Calculated properties

Compound	Symmetry	System	Method	Formation energy from the elements [eV per atom]	experiment
NiP<sub>2</sub>W	P6<sub>3</sub>/mmc	-	DFT (r2SCAN)	-0.50	-
MgNi<sub>3</sub>P<sub>2</sub>	C2/m	-	DFT-PBEsol	-0.65	-
Ir<sub>2</sub>OSc<sub>6</sub>	P2<sub>1</sub>/c	-	DFT (r2SCAN)	-1.29	-
BaGaH<sub>5</sub>	Pmn2<sub>1</sub>	-	DFT (r2SCAN)	-0.34	-
Cu<sub>2</sub>PdTi<sub>2</sub>	Immm	-	DFT (r2SCAN)	-0.26	-
Rb2AgAsS4	Fddd	-	DFT (r2SCAN)	-0.69	-
HgAl2S4	I-4	-	hybrid DFT (HSE06)	-0.97	-
Cl<sub>6</sub>F<sub>2</sub>NaZr<sub>2</sub>	Immm	-	r2SCAN+rVV10	-2.53	-
EuY	P-3m1	-	DFT (r2SCAN)	0.02	-
Al<sub>35</sub>As<sub>36</sub>Cu	P-3m1	-	DFT-PBEsol	-0.25	-
Cs2MnO4	Pnma	-	r2SCAN+U	-1.71	-
Ba<sub>4</sub>Ir<sub>3</sub>O<sub>10</sub>	Cmce	-	DFT (r2SCAN)	-1.97	-
Sc<sub>2</sub>Se<sub>4</sub>Zn	Fd-3m	-	DFT (r2SCAN)	-1.64	-
F<sub>6</sub>MgTi	R-3	-	DFT (r2SCAN)	-3.77	-
cinnabar HgTe	-	-	r2SCAN+rVV10	-0.15	HgTe (F-43m): formation enthalpy -33.9 kJ/mol (298 K)
AuPt<sub>7</sub>	Fm-3m	-	DFT (r2SCAN)	0.03	-
RuC4O4	Ibam	-	r2SCAN+rVV10	-0.69	Ru3(CO)12 (P21/c): formation enthalpy -1920 kJ/mol (298 K, high-temperature microcalorimetry)
Li<sub>3</sub>Pu<sub>2</sub>Rh<sub>4</sub>	I4/mmm	-	DFT (r2SCAN)	-0.34	-
Cr<sub>8</sub>NiO<sub>48</sub>Sc<sub>7</sub>Te<sub>8</sub>	P-1	-	r2SCAN+U	-2.22	-
GaGeTi<sub>6</sub>	P-6m2	-	DFT (r2SCAN)	-0.40	-
B<sub>4</sub>Nb<sub>3</sub>	Immm	-	DFT (r2SCAN)	-0.84	-
CuIn<sub>4</sub>Pt	P4/mmm	-	DFT (r2SCAN)	-0.34	-
AgSe<sub>3</sub>Y<sub>4</sub>	Cmmm	-	DFT (r2SCAN)	-1.57	-
C<sub>16</sub>Nb<sub>8</sub>SbTi<sub>7</sub>	P-1	spin-restricted	DFT (r2SCAN)	-0.61	-
Ge<sub>2</sub>Pd<sub>5</sub>Tb<sub>2</sub>	P4/mmm	-	DFT (r2SCAN)	-0.90	-
PbS<sub>32</sub>Sn<sub>15</sub>	R-3m	-	r2SCANh	-0.46	-
ScCu5Ga7	Imm2	-	DFT (r2SCAN)	-0.23	-
BaBiCaO<sub>6</sub>Pr	P-1	-	DFT (r2SCAN)	-2.54	-
HfPtZn<sub>2</sub>	Fm-3m	-	DFT (r2SCAN)	-0.52	-
F<sub>10</sub>K<sub>4</sub>Zn<sub>3</sub>	I4/mmm	-	r2SCAN+rVV10	-2.89	-
B<sub>3</sub>BeTa<sub>4</sub>	Pmm2	-	DFT (r2SCAN)	-0.77	-
AlN<sub>3</sub>SiSr	P2<sub>1</sub>	-	hybrid DFT (HSE06)	-1.33	-